First-principles data

Formula  Symmetry  experiment  Method  Remark  Result
LiCa2ScSe4  Cmmm  -  r2SCAN+rVV10  without LO-TO splitting  maximum zone-center phonon frequency (no LO-TO splitting) 287 cm^-1
PbTiS₂  R3̄m  -  GGA-PBEsol  -  D_calc 6.22 g/cm3; N(EF) 0.53 per eV per atom
RbAg₂Sc₃Te₆  C2/m  -  r2SCAN+rVV10  -  total magnetic moment per atom 0.00 μ_B/atom
Au₃GaSb₂  P6̄2m  -  r2SCAN+rVV10  -  width of the hyperbolic energy window 0.00 eV; C*ab 4; CIELAB L* 89; colour coordinate a* -2; b* (yellowness/blueness) 4; minimum plasma energy over polarizations 4.94 eV
AlB2-type TiB2  P6/mmm  resistivity = 6.6 μΩ cm (single crystal, 298 K, four-point ac impedance)  GGA-PBEsol  -  resistivity ρ at 300 K 6.4 μΩ-cm
NaMgSb  F4̄3m  -  r²SCAN  -  total magnetic moment per atom 0.00 μ_B/atom
BaHg2Bi  Fm-3m  -  r2SCAN+rVV10  -  E_form -0.58 eV atom⁻¹
K₂Sc₂As₂O₇  P3̄m1  -  r2SCAN+rVV10  -  total magnetic moment per atom 0.00 μ_B/atom